PET-MAD-S 1.6 (machine-learned potential) gives As1 B1 C2 (space group Pmm2) ((100) plane strained biaxially by +1%) (remark: without LO-TO splitting) a highest Γ-point phonon frequency of 972 cm⁻¹.
DFT-PBEsol predicts that Ru4GeSi (space group P-6m2) has an average volume per atom of 13.4 Å3/atom.
PBE+D3(BJ) predicts that Mo1 Re1 S3 Te1 (space group P3m1) (pressure: 2 GPa) has an average volume per atom of 18.3 Å3/atom.
MACE-MPA-0 (machine-learned potential) predicts that Cu3 Sn1 (space group P63/mmc) has an average volume per atom of 14.5 Å3/atom. As measured, Cu3 Sn1 (Cmcm) has a volume of 14.27 Å³/atom (293 K, diffraction).
DFT-r2SCAN gives ordered Hf0.5Zr0.5N (space group P-6m2) (remark: doubtful) a mean carrier speed at the Fermi energy of 4.800 10⁵ m/s.
Stillinger-Weber (force field) predicts that an ultrathin sheet of ordered W0.75Mo0.25S2 (uniaxially strained in-plane by -2%, normal to a shortest lattice vector) has an E(ε) − E(0) of 4.192 meV/atom and a uniaxial stress (tension positive) of -2.385 N/m.
DFT-PBEsol gives Ag1 Ba2 Sb1 (space group Fm-3m) an average volume per atom of 34.6 Å3/atom.
DFT-r2SCAN gives Cd2 O1 S1 (space group P4/mmm) an average volume per atom of 16.8 Å3/atom.
revTPSS gives Al1 Ga3 In2 N6 (space group Cm) ((001) plane strained biaxially by +3%) a m_e* of 0.10 m₀.
PBE+D3(BJ) gives ordered Sb2S1.5Se1.5 (space group Pm) an average volume per atom of 24.9 Å3/atom.
DFT-PBE predicts that ordered Na0.5Li0.5Sn2O3 (space group P-3m1) has a ρ of 5.210 g cm⁻³, an average nearest-neighbor distance of 2.260 Å, a lattice parameter along the a axis of 3.292 Å, a c of 20.40 Å and a ⟨d⟩ from the Sn site to its 6 NNs of 2.499 Å.
SevenNet-l3i5 (machine-learned potential) predicts that ScBi2FeO6 (space group R3) has a second-order elastic constant C44 of 43.66 GPa, a ν (Hill average) of 0.308, a longitudinal acoustic velocity (polycrystalline average) of 4.657 km/s, a v_t (polycrystal) of 2.454 km/s and a Θ_D (elastic) of 343.5 K.
PET-MAD-S 1.6 (machine-learned potential) gives Al1 B1 N1 Sb1 (space group R3m) (remark: without LO-TO splitting) a highest Γ-point phonon frequency of 846 cm⁻¹.
DFT-PBE predicts that Hf2 Ni3 Si4 (space group Cmce) ((001) plane strained biaxially by +2%) has a lattice parameter along the a axis of 5.295 Å, a unit-cell edge length b of 13.95 Å, a c of 6.785 Å, a ρ of 8.551 g cm⁻³, an average nearest-neighbor distance of 2.434 Å and a shortest Si–X distance (X in the first shell) of 2.317 Å.
PW91 gives Ba2PbSnO6 (space group P4/mmm) an enthalpy of formation of -2.04 eV/atom.
DFT-r2SCAN gives In2 Tl1 (space group P6/mmm) an average volume per atom of 28.1 Å3/atom.
DFT-PBEsol gives Ag1 Li1 Mg2 (space group Fm-3m) (pressure: 8 GPa) a lattice parameter along the a axis of 6.335 Å, a ρ of 4.269 g cm⁻³, an average nearest-neighbor distance of 2.743 Å and a ⟨d⟩ from the Li site to its 8 NNs of 2.743 Å.
BLYP predicts that Nb1 O5 Ta1 (space group Pm) (remark: doubtful) has a hole effective mass (harmonic mean over directions) of 2.216 m₀.
DFT-PBE predicts that In2Ga3As5 (space group C2) has a modulus of rigidity (Hill average) of 32.63 GPa, a Hill-averaged Young's modulus of 81.71 GPa, a ν (Hill average) of 0.252, a hardness (Vickers, empirical estimate) of 4.927 GPa, a longitudinal acoustic velocity (polycrystalline average) of 4.347 km/s and a v_t (polycrystal) of 2.503 km/s.
DFT-PBEsol predicts that zirconium nitride fluoride (space group P4/nmm) has an average volume per atom of 11.9 Å3/atom.
rev-vdW-DF2 gives anatase hafnium dioxide (space group I41/amd) a hole effective mass (harmonic mean over directions) of 1.764 m₀.
HSEsol predicts that O6 Sn1 Sr2 Zr1 (space group Amm2) has a calculated direct band gap of 4.686 eV.
DFT-PBEsol predicts that rock-salt LiCl (space group Fm-3m) (+1.6% uniaxial strain along [001], other dimensions held) has an E(ε) − E(0) of 0.610 meV/atom and a uniaxial stress (tension positive) of 0.936 GPa.
rev-vdW-DF2 predicts that O6 Si2 Sn1 (space group C222) (remark: doubtful: it includes the strain energy of another functional's geometry) has an enthalpy of formation of -2.38 eV/atom.